Computed values

| Compound | Space group | System | Theory | Remark | Result | experiment |
|---|---|---|---|---|---|---|
| Li4Ca2MgSi2N6 | C2/m | Pb substituting for Li, 1 in 12 | DFT-HSE06 | - | calculated largest gap near E_F 1.070 eV; calculated occupied-unoccupied gap 1.070 eV; total spin moment m_s of the cell 1 μB; max. atomic spin moment m_s 0.135 μB | - |
| LiSb3O8 | P21/c | Cl substituting for O (site 3 of 4), 3.12% Cl | SCAN | - | calculated largest gap near E_F 1.438 eV; calculated occupied-unoccupied gap 0.000 eV | - |
| Mg3Cd2Zn3Se8 | Pm | Al substituting for Zn (site 2 of 3), 1 in 6 | N12 | - | calculated largest gap near E_F 1.208 eV; calculated occupied-unoccupied gap 0.000 eV | - |
| Al2S3 (dialuminum trisulfide) | - | Zn at the Al position (ZnAl) (6-fold site) in a sheet, site fraction 1/8 | HISS | - | calculated largest gap near E_F 3.550 eV; calculated occupied-unoccupied gap 0.000 eV; total spin moment m_s of the cell 1 μB; max. atomic spin moment m_s 0.376 μB | - |
| RbKCa₂Sb₂ | P4mm | neutral rubidium antisite on the potassium site, 24-atom cell | DD-r2SCANH | - | calculated largest gap near E_F 2.641 eV; calculated occupied-unoccupied gap 2.641 eV | - |
| Zn2SSe | P1, no. 1 | Cd at the Zn position (CdZn) (site 3 of 8), site fraction 1/16 | DFT-PBEsol | - | calculated largest gap near E_F 1.499 eV; calculated occupied-unoccupied gap 1.499 eV | - |
| Na8Ca4Ge4ICl23 | P1 | - | r2SCANh | - | calculated largest gap near E_F 4.697 eV; calculated occupied-unoccupied gap 4.697 eV | - |
| PdAg2F5 | P-1, no. 2 | neutral vacancy on the F sublattice (VF) (site 3 of 3), supercell of 32 atoms | DFT-HSE06 | doubtful | calculated largest gap near E_F 1.950 eV | - |
| Zn2CrAl3O8 | R-3m, no. 166 | Pb at the Cr position (PbCr), site fraction 1/4 | DFT-HSE06 | - | calculated largest gap near E_F 2.057 eV; calculated occupied-unoccupied gap 1.077 eV; max. atomic spin moment m_s 2.600 μB | - |
| In6AlPSb6 | P1 | - | DFT-HSE06 | - | calculated largest gap near E_F 0.798 eV; calculated occupied-unoccupied gap 0.798 eV | - |
| W2SSeTe2 | P3m1, no. 156 | - | GW (G0W0 from r2SCAN) | - | calculated largest gap near E_F 0.713 eV; calculated occupied-unoccupied gap 0.713 eV | - |
| LaFeAl2O6 | R3, no. 146 | neutral vacancy on the Al sublattice (VAl) (site 1 of 2), supercell of 40 atoms | DFT-HSE06 | not the ground state | calculated largest gap near E_F 1.128 eV; calculated occupied-unoccupied gap 0.000 eV; total spin moment m_s of the cell 17 μB; max. atomic spin moment m_s 3.935 μB | - |
| pyrite-type GeN2 | - | Te at the Ge position (TeGe), site fraction 1/8 | DFT-HSE06 | - | calculated largest gap near E_F 1.777 eV; calculated occupied-unoccupied gap 1.777 eV | - |
| W2S3Se | Pc, no. 7 | - | HSE06+D3(BJ) | - | calculated largest gap near E_F 1.536 eV; calculated occupied-unoccupied gap 1.536 eV | - |
| CsBe2I5 | C2, no. 5 | Te at the I position (TeI) (site 1 of 3), site fraction 1/20 | RS-DDH | - | calculated largest gap near E_F 3.275 eV; calculated occupied-unoccupied gap 2.441 eV; total spin moment m_s of the cell 1 μB; max. atomic spin moment m_s 0.378 μB | - |
| KBi2SbO6 | R3, no. 146 | neutral vacancy on the Bi sublattice (VBi) (site 1 of 2), supercell of 40 atoms | r2SCAN+D3(BJ) | - | calculated largest gap near E_F 1.877 eV; calculated occupied-unoccupied gap 0.000 eV | - |
| Hg2TeBr3 | P21/c, no. 14 | - | PBE0 | - | calculated largest gap near E_F 3.300 eV; calculated occupied-unoccupied gap 3.300 eV | band gap 2.03 eV (optical absorption edge) |
| orthorhombic lanthanum indium oxide | Pnma, no. 62 | - | DFT-HSE06 | - | calculated largest gap near E_F 4.308 eV; calculated occupied-unoccupied gap 4.308 eV | - |
| SbAsO3 | - | neutral Sb vacancy in a sheet, 30-atom cell | DFT-r2SCAN | - | calculated largest gap near E_F 2.858 eV; calculated occupied-unoccupied gap 1.067 eV | - |
| ScCu2InO4 | C2/m, no. 12 | Cd at the Sc position (CdSc), site fraction 1/4 | DFT-PBEsol | - | calculated largest gap near E_F 1.079 eV; calculated occupied-unoccupied gap 0.000 eV | - |
| In3Ga4P3As4 | R3m, no. 160 | - | DFT-r2SCAN | - | calculated largest gap near E_F 0.322 eV; calculated occupied-unoccupied gap 0.322 eV | - |
| Lu2Sn2O7 (lutetium stannate) | Fd-3m, no. 227 | Ti at the Lu position (TiLu), site fraction 1/8 | HSE03 | doubtful | calculated largest gap near E_F 2.183 eV | - |
| KBiSe2 | R3m, no. 160 | neutral vacancy on the Se sublattice (VSe) (site 1 of 2), supercell of 28 atoms | mBJ | - | calculated largest gap near E_F 1.253 eV; calculated occupied-unoccupied gap 1.253 eV | undoped KBiSe2 (R-3m): band gap 1.09 eV (powder, diffuse reflectance) |
| LiCu3TiTe4 | P-43m, no. 215 | neutral vacancy on the Cu sublattice (VCu), supercell of 36 atoms | r2SCAN+SOC | - | calculated largest gap near E_F 1.084 eV; calculated occupied-unoccupied gap 0.000 eV | undoped LiCu3TiTe4 (P-43m): band gap 1.34 eV (powder, diffuse reflectance) |
| Zn2TiO4 | P4322 | Pt substituting for Zn (6-fold site), 1 in 8 | DFT-PBEsol | - | calculated largest gap near E_F 1.073 eV; calculated occupied-unoccupied gap 1.073 eV | undoped Zn2TiO4 (cubic inverse spinel, Fd-3m): optical gap 3.44 eV (direct Tauc plot, phase assigned within multiphase powder, diffuse reflectance Tauc plot) |
| monoclinic barium carbonate | - | B at the C position (BC), site fraction 1/8 | DFT-HSE06 | - | calculated largest gap near E_F 4.244 eV; calculated occupied-unoccupied gap 2.056 eV; total spin moment m_s of the cell 1 μB; max. atomic spin moment m_s 0.364 μB | - |
| Ruddlesden-Popper Ba2ZrO4 | I4/mmm, no. 139 | - | DFT-HSE06 | - | calculated largest gap near E_F 4.607 eV; calculated occupied-unoccupied gap 4.607 eV | - |
| MgPb3Se2Te2 | R3m | - | DFT-HSE06 | - | calculated largest gap near E_F 0.946 eV; calculated occupied-unoccupied gap 0.946 eV | - |
| InSb (indium monoantimonide) | P3m1, no. 156 | Re at the In position (ReIn), site fraction 1/18 | HSE12 | doubtful | calculated largest gap near E_F 0.571 eV; total spin moment m_s of the cell 2 μB; max. atomic spin moment m_s 1.685 μB | undoped InSb (zincblende, F-43m): band gap 0.17 eV (300 K) |
| Mg2Zn2SeTe3 | P1, no. 1 | Cu at the Mg position (CuMg) (next to 1 Se and 3 Te), site fraction 1/12 | DFT-HSE06 | doubtful: the run may have ended in a false, metastable or unconverged electronic or spin state | calculated largest gap near E_F 1.427 eV | - |
| CdZn7Te8 | P3m1, no. 156 | - | r2SCAN+D3(BJ) | - | calculated largest gap near E_F 1.469 eV; calculated occupied-unoccupied gap 1.469 eV | - |
| 1T-stannic selenide | P-3m1, no. 164 | - | DFT-r2SCAN | - | calculated largest gap near E_F 0.907 eV; calculated occupied-unoccupied gap 0.907 eV | band gap 1.0 eV (1T layered hexagonal (trigonal), optical absorption) |